Calculated properties

CaLa2Te3 in P-3m1, +1.8% [0001]/[1-100] shear strain; DFT (r2SCAN) (remark: without LO-TO splitting); highest zone-center phonon 173 cm-1
CaCuGa2Si in Imm2; PET-OMat-S (machine-learned potential) (remark: without LO-TO splitting); highest zone-center phonon 345 cm-1
Fr2NaGaF6 in Fm-3m; DFT (r2SCAN) (remark: without LO-TO splitting); highest zone-center phonon 484 cm-1
Ni3PdAg in C2/c; PET-OMat-S (machine-learned potential) (remark: without LO-TO splitting); highest zone-center phonon 259 cm-1
PN2F5 in P1; r2SCAN+D3(BJ) (remark: doubtful; without LO-TO splitting); highest zone-center phonon 2417 cm-1
wolframite-type MgWO4 in P2/c, +2.25% shear strain between [100] and [010]; DFT (r2SCAN) (remark: without LO-TO splitting); highest zone-center phonon 922 cm-1 [experiment: unstrained MgWO4 (wolframite, P2/c): highest zone-centre phonon 916.8 cm⁻¹ (298 K, highest Raman-active mode, Ag; infrared modes not listed, Raman spectroscopy)]
CsBC in P-6m2; DFT (LDA) (remark: without LO-TO splitting); highest zone-center phonon 780 cm-1
TiRh2 in Cmmm; DFT (r2SCAN) (remark: without LO-TO splitting); highest zone-center phonon 277 cm-1
Sr3CaN2Br2 in R-3m; DFT-PBEsol (remark: without LO-TO splitting); highest zone-center phonon 404 cm-1
CoMg in Pm-3m; HISS (remark: doubtful; without LO-TO splitting); highest zone-center phonon 243 cm-1
B20 CoSi in P213, -1.2% uniaxial strain along [110]; GFN1-xTB (tight binding) (remark: without LO-TO splitting); highest zone-center phonon 420 cm-1 [experiment: unstrained CoSi (B20 cubic, P213): highest zone-centre phonon 423.4 cm⁻¹ (single crystal, 40 K, inelastic neutron scattering)]
Zr2Fe2Al in Immm, uniaxial [100] strain of -3%; SevenNet-l3i5 (machine-learned potential) (remark: without LO-TO splitting); highest zone-center phonon 304 cm-1
Sr4TeSe3 in R-3m, fixed Ba4TeSe3 cell; DFT-PBEsol (remark: without LO-TO splitting); highest zone-center phonon 154 cm-1
TaGe2 in I4/mmm; DFT (LDA) (remark: without LO-TO splitting); highest zone-center phonon 230 cm-1
GaSbO4 in C2/m, fixed ScSbO4 cell; DFT (r2SCAN) (remark: without LO-TO splitting); highest zone-center phonon 819 cm-1
KBeP in P6_3/mmc; DFT-PBEsol (remark: without LO-TO splitting); highest zone-center phonon 611 cm-1
wurtzite CdO, biaxially strained by +3% in the (10-10) plane; vdW-DF3-opt2 (remark: without LO-TO splitting); highest zone-center phonon 431 cm-1 [experiment: unstrained CdO (rocksalt, Fm-3m): highest zone-centre phonon 262 cm⁻¹ (infrared measurements)]
Ca3BiBrCl2 in P4/mmm; DFT (r2SCAN) (remark: without LO-TO splitting); highest zone-center phonon 256 cm-1
Nb2AsP in Imm2; SevenNet-0 (machine-learned potential) (remark: without LO-TO splitting); highest zone-center phonon 321 cm-1
MgPd2Cu in Fm-3m; DFT (r2SCAN) (remark: without LO-TO splitting); highest zone-center phonon 287 cm-1
HfIrCu in Cmcm; hybrid DFT (HSE06) (remark: without LO-TO splitting); highest zone-center phonon 232 cm-1
NiAs-type SnCu; DFT (r2SCAN) (remark: without LO-TO splitting); highest zone-center phonon 229 cm-1
Ga5AlP5As in P3m1; DFT (r2SCAN) (remark: without LO-TO splitting); highest zone-center phonon 450 cm-1
rock-salt ZrC in Fm-3m; DFT-PBEsol (remark: without LO-TO splitting); highest zone-center phonon 442 cm-1 [experiment: zone-centre TO phonon 13 THz (zone-centre optical mode, TO and LO not distinguished)]